Simulation summary

At the optB88-vdW level, a 2D sheet of CdI2-type platinum diselenide (5L) shows an E_vac − E_F of 4.99 eV.

At the DFT-r2SCAN level, Ta4InTe4Se4 in F-43m shows a N(E) within ~0.4 eV of E_F of 0.602 states/eV per atom.

According to AM05, the (010) surface of PtPdGe2 in Pmc21 (18.5 Å film) (remark: doubtful: it includes the strain energy of another functional's geometry) has a specific surface energy of 1.90 J m-2.

According to DFT-HSE06, Bi₃SbSeTe₅ in Cm, monoclinic has a computed min. direct gap of 0.489 eV.

At the DFT-PBEsol level, the (101) surface plane of tetrataenite (FeNi) (t_film = 12.1 Å) shows an E_vac − E_F of 5.05 eV.

At the PBE+D3(BJ) level, Sb substituting for S in BaS in I4/mmm (under +1% of biaxial strain in the (001) plane, 6.25% Sb) shows a net μ_spin per cell of 0.998 μB and a largest single-site spin moment (m_max) of 0.263 μB.

According to PBE+D3(BJ), a sheet of tetradymite-type Sb2SeTe2 in R-3m (2 layers) has a computed min. direct gap of 0.434 eV. Experimentally, bulk Sb2SeTe2 (R-3m) has a band gap of 0.34 eV (296 K, optical transmission).

At the PBE0 level, MgGaInO₄(112̄0) surface in R3m, rhombohedral (t_film = 6.7 Å) shows a computed min. direct gap of 4.131 eV.

At the PET-OMat-S (machine-learned potential) level, Ru₂CeSi₂ in I4/mmm, tetragonal shows an E_f of -0.86 eV/atom.

According to DFT (LDA), ferroelectric lithium niobate(112̄0) surface (t_film = 10.4 Å) has an ionization energy of 6.89 eV.

According to DFT-PBEsol, the (110) surface plane of AlAs (aluminum arsenide) (t_film = 6.1 Å) (remark: doubtful: it includes the strain energy of another functional's geometry) has a specific surface energy of 0.85 J m-2.

At the r2SCAN+rVV10 level, a neutral V-on-Sb antisite in V6AlSb in Pm-3 (32-atom cell) shows a N(E) within ~0.4 eV of E_F of 1.185 states/eV per atom.

At the DFT (LDA) level, VCrP₂(010) surface in Imm2, orthorhombic (t_film = 7.9 Å) (remark: doubtful) shows a specific surface energy of 3.14 J m-2.

According to PBE0, Sr2GaSbO6 in I4/m has a computed min. direct gap of 3.958 eV.

According to rev-vdW-DF2, a 2D sheet of HfSeTe in P3m1, trigonal (4L) (remark: doubtful) has an E_vac − E_F of 4.85 eV.

At the rev-vdW-DF2 level, NbWMoReS8 in Pmm2 shows a N(E) within ~0.4 eV of E_F of 0.418 states/eV per atom and an enthalpy of mixing ΔH_mix from the Pmm2 end members W₂MoReS₈ and Nb₂MoReS₈ of -11.26 meV/atom.

According to DFT-PBEsol, In₃Au₂Sb in R3m, rhombohedral (at a (0001) biaxial strain of +2%, indices referred to the ordered structure's axes) has an a-axis length of 4.727 Å and a c-axis length of 22.59 Å.

At the DFT-PBE level, a neutral native N interstitial in ordered In₀.₅Al₀.₅N in P3m1, trigonal ((0001) biaxial strain ε = +1.5% (indexed on the ordered crystal's axes), 36 atoms per cell) shows a maximum host-atom displacement of 0.712 Å.

According to DFT-PBE, KCl (potassium chloride) has a computed bandgap energy of 5.10 eV. In the lab, it shows a band gap of 8.5 eV (rock-salt, approximate).

According to DFT-r2SCAN, Si4GeC2Sn in Cm (remark: doubtful: it includes the strain energy of another functional's geometry) has an enthalpy of mixing ΔH_mix from the P3m1 end members Si₄Ge₃Sn and Si₄C₃Sn of 101.2 meV/atom.

According to PBE+D3(BJ), a sheet of MoTe2 in P21/m (2 layers) has an E_vac − E_F of 4.43 eV. Measurements on MoTe2 (1T' (monoclinic), P21/m) find a work function of 4.5 eV (film, UPS).

According to EAM (force field), Ag₂Ni in Fmmm, orthorhombic has an atomic volume of 15.5 Å^3/atom.

According to DFT-HSE06, ordered AlP₀.₄As₀.₆(100) surface in I4̄m2, tetragonal (t_film = 7.9 Å) has a computed bandgap energy of 1.93 eV.

At the PBE+D3(BJ) level, the (11-20) surface of Al2AsBi in R3m (8.5 Å film) shows an ionization energy of 4.66 eV.

According to MACE-MPA-0 (machine-learned potential), the (010) surface plane of V₃Ga (vanadium-gallium) in Cmmm, orthorhombic (t_film = 8.3 Å) has a specific surface energy of 1.81 J m-2.

According to DFT-PBEsol, BiBa₂Sb₂(001) surface in Immm, orthorhombic (t_film = 15.0 Å) has a mean nearest-neighbour (NN) spacing of 3.298 Å, a geometric slab thickness excluding atomic radii of 13.70 Å and a min. internuclear distance of 3.049 Å.

At the WC level, the (100) surface of Mg3F2Br4 in I4/mmm (11.6 Å film) shows an electron affinity χ of 3.53 eV.

According to r2SCAN+rVV10, pyrochlore Lu2Zr2O7 in Fd-3m has a hole effective mass m_h* harmonically averaged over directions of 1.235 m_0, a VRH shear modulus G of 97.52 GPa, a modulus of elasticity (Hill average) of 249.1 GPa, a C11 of 336.5 GPa, a C12 of 110.9 GPa and a C44 of 88.48 GPa.

According to MACE-MPA-0 (machine-learned potential), Ba₂GeSe₂TeS in Pm, monoclinic has an E_f of -1.31 eV/atom.

According to optB86b-vdW, WHfCN in P31m, trigonal has a N(E) within ~0.4 eV of E_F of 0.371 states/eV per atom.

At the DFT-PBE level, Tl3Cl2I in P-6m2 shows an atomic volume of 37.6 Å^3/atom.

According to DFT-HSE06, a sheet of ScSb3Se2Te4 has a computed largest gap near E_F of 1.232 eV and a computed E_LUMO − E_HOMO of 1.232 eV.